DFT results

Formula  Space group  System  lab value  Method  Result
AgCrTeF<sub>2</sub>  P4/mmm, No. 123  spiral magnetic structure, 120° turn angle  -  HSE06  maximum spin magnetic moment on a single atom 3.338 μB
neodymium niobate  I4<sub>1</sub>/a, No. 88  -  -  HSE06  maximum spin magnetic moment on a single atom 2.820 μB
Mg<sub>6</sub>OsS<sub>6</sub>O<sub>2</sub>  I4/mmm, No. 139  -  -  PBEsol  maximum spin magnetic moment on a single atom 0.898 μB
copper metavanadate  P-1, No. 2  +2% strain along [001], no Poisson relaxation  unstrained CuV2O6 (triclinic, P-1): ordered moment = 0.7 μB (for Cu, 0 K, powder neutron diffraction with NMR extrapolation)  HISS  maximum spin magnetic moment on a single atom 0.804 μB
Cr<sub>2</sub>Te<sub>2</sub>ClI  Pmm2, No. 25  -  -  HSE06  maximum spin magnetic moment on a single atom 3.301 μB
copper molybdate-III  -  +1% biaxial strain parallel to (001)  -  r2SCAN  maximum spin magnetic moment on a single atom 0.667 μB; strain energy E<sub>s</sub> 1.186 meV per atom; ⟨σ<sub>∥</sub>⟩ (tension positive) 1.868 GPa
U<sub>3</sub>Sb<sub>4</sub>  I-43d, No. 220  +2.4% biaxial strain parallel to (111)  unstrained U3Sb4 (Th3P4 type, I-43d): ordered moment = 1.72 μB (for U, U1-4 sites, net moment along [001])  PBEsol  maximum spin magnetic moment on a single atom 1.878 μB; strain energy E<sub>s</sub> 12.54 meV per atom; ⟨σ<sub>∥</sub>⟩ (tension positive) 3.187 GPa
RbCrS<sub>2</sub>O<sub>8</sub>  P-3, No. 147  -  -  LDA+U  maximum spin magnetic moment on a single atom 2.800 μB